DFT results

## CSi9 in I-4, tetragonal
DFT (PBE) results
calculated direct gap Eg,dir: 1.129 eV

## AsMnRh in P-62m, hexagonal
DFT (r2SCAN) results
mean atomic volume: 15.1 A^3/atom
experimental value: volume 15.02 Å³/atom (diffraction)

## CuAlOSe in R3m
DFT-LDA results
mean atomic volume: 14.7 A^3/atom

## CWZr in Pm, monoclinic
DFT-LDA results
N(E) within ~0.4 eV of EF: 0.467 states/eV per atom

## MgTe2Zn in P3m1, trigonal
PET-OMat-S+D3(BJ) (machine-learned potential) results
minimum optical phonon frequency ω_min at the Γ point (imaginary modes negative): 31.72 cm-1

## MnO3Ru in R3c, rhombohedral, (0001)-plane biaxial strain: +1%
DFT (PBE) results
net magnetization: 0.60 μB/atom

## Co2RuSi4Zr in Pm, monoclinic, at p = 8 GPa
DFT (PBE) results
mean atomic volume: 13.1 A^3/atom

## Co2Mn in P-3m1, trigonal, at p = 7.5 GPa
DFT (PBEsol) results
N(E) within ~0.2 eV of EF: 1.476 states/eV per atom
⟨vF⟩: 2.965 10⁵ m/s

## Ni in Fm-3m
DFT (PBE) results
N(E) within ~0.2 eV of EF: 1.698 states/eV per atom
⟨vF⟩: 2.770 10⁵ m/s
spin polarization near EF: -79.79 %
VRH shear modulus G: 93.30 GPa
isotropic Young's modulus in the Voigt–Reuss–Hill (VRH) scheme: 241.6 GPa
c11: 274.1 GPa
experimental value: shear modulus 75 GPa (fcc), Young's modulus 210 GPa (fcc), C11 250.8 GPa (fcc, single crystal, 300 K, adiabatic)

## SbNbO4 in Pna21, +1% biaxial strain in the (001) plane, other dimensions held
HSE06@PBE results
calculated band gap: 4.10 eV
experimental value: unstrained SbNbO4 (Pna21): band gap 3.12 eV (powder)

## Ba2O6SnTi in P4/mmm, tetragonal, (001)-plane biaxial strain: -1.5%
rigid-ion Morse (force field) results
mean atomic volume: 13.2 A^3/atom

## MoRu3Si3Zr2 in Amm2, orthorhombic, -1% [100] uniaxial strain
DFT (PBEsol) results
N(E) within ~0.2 eV of EF: 0.587 states/eV per atom
strain energy per atom: 0.674 meV atom⁻¹
σ (uniaxial, tension positive): -1.476 GPa

## Nb2S8TiW in Cm, monoclinic
MACE-MPA-0 (machine-learned potential) results
mean atomic volume: 22.3 A^3/atom

## L12-ordered Au3Cu, (001)-plane biaxial strain: +0.5%
DFT (PBE) results
minimum optical phonon frequency ω_min at the Γ point (imaginary modes negative): 76.29 cm-1

## Al5CuNi3Ru in P4mm, tetragonal, +3.6% [100]/[001] shear strain
DFT (PBEsol) results
N(E) within ~0.2 eV of EF: 0.328 states/eV per atom
strain energy per atom: 5.430 meV atom⁻¹
shear stress τ: 4.027 GPa

## Al2Ta in P6_222, hexagonal, at p = 4 GPa
DFT (PBEsol) results
(V − V0)/V0: -2.770 %

## wurtzite InN in P6_3mc, hexagonal, (11-20)-plane biaxial strain: -2.25%
DFT (PBEsol) results
strain energy per atom: 10.60 meV atom⁻¹
average of the two in-plane principal stresses (tension taken as positive): -4.675 GPa

## Ir4Cd in R-3m, -1.5% biaxial strain in the (0001) plane
DFT (r2SCAN) results
mean atomic volume: 14.8 A^3/atom

## quartz (O2Si) in P3_221, trigonal, +2% [11-20] uniaxial strain
DFT (PBE) results
electron effective mass: 0.58 m_0
experimental value: O2Si (amorphous): electron mass 0.5 m_e (film, tunnelling effective mass, thermally grown thin oxide, Fowler-Nordheim tunnelling)

## SrCaTi2O6 in I-42m, +3% shear strain between [100] and [001]
DFT (PBEsol) results
minimum optical phonon frequency ω_min at the Γ point (imaginary modes negative): -52.96 cm-1

## Pb4SSe3 in Pmm2, orthorhombic
rev-vdW-DF2 results
calculated direct gap Eg,dir: 0.336 eV

## Al2NiRu in Cmmm, orthorhombic, +2% [100] uniaxial strain
DFT (PBEsol) results
N(E) within ~0.2 eV of EF: 0.245 states/eV per atom
strain energy per atom: 3.754 meV atom⁻¹
σ (uniaxial, tension positive): 4.829 GPa

## Ba7CaHf8O24 in Pm-3m, cubic
DFT (PBE) results
calculated band gap: 3.68 eV

## CGeSi2 in P-4m2, tetragonal, +2% (001) biaxial strain, out-of-plane dimension fixed
GFN1-xTB (tight binding) results
remark: without LO-TO splitting
top zone-centre optical mode: 462 cm-1

## MgO2Zn in Pmmn, orthorhombic
DFT (r2SCAN) results
calculated band gap: 2.75 eV
experimental value: Mg0.5Zn0.5O (alloy): band gap 4.5 eV (film)

## ReS4V in P-6m2, hexagonal
PBE+D3(BJ) results
crystal density: 6.251 g/cc
mean NN distance: 2.362 angstrom
lattice constant a: 3.133 angstrom
c lattice constant: 11.42 angstrom
mean Re-site bond distance (CN = 6): 2.394 angstrom

## Cl6MnTi, atomically thin sheet, under an in-plane biaxial strain of -1.2%
DFT (PBEsol) results
conduction band minimum below the vacuum level: 5.55 eV

## InGaPSb in P3m1, -0.5% biaxial strain in the (0001) plane
DFT (PBEsol) results
lattice constant a: 4.204 angstrom
c lattice constant: 6.975 angstrom
crystal density: 5.246 g/cc
mean NN distance: 2.477 angstrom
minimum first-shell distance around Ga: 2.365 angstrom
maximum first-shell bond length around gallium: 2.609 angstrom

## Ge2O5SiZn in P3m1, trigonal
rev-vdW-DF2 results
crystal density: 4.521 g/cc
mean NN distance: 1.924 angstrom
lattice constant a: 2.948 angstrom
c lattice constant: 15.56 angstrom
mean Si-site bond distance (CN = 6): 1.899 angstrom

## MoSeTe3V in P3m1, trigonal, lattice parameters set to WMoSeTe3 values
rev-vdW-DF2 results
remark: doubtful
N(E) within ~0.2 eV of EF: 0.288 states/eV per atom
spin polarization near EF: -11.55 %

## InB6Sb7 in R3m
PET-OMat-S (machine-learned potential) results
formation energy per atom: 0.39 eV/atom

## LaLi2 in P6/mmm, hexagonal
rSCAN results
mean atomic volume: 27.2 A^3/atom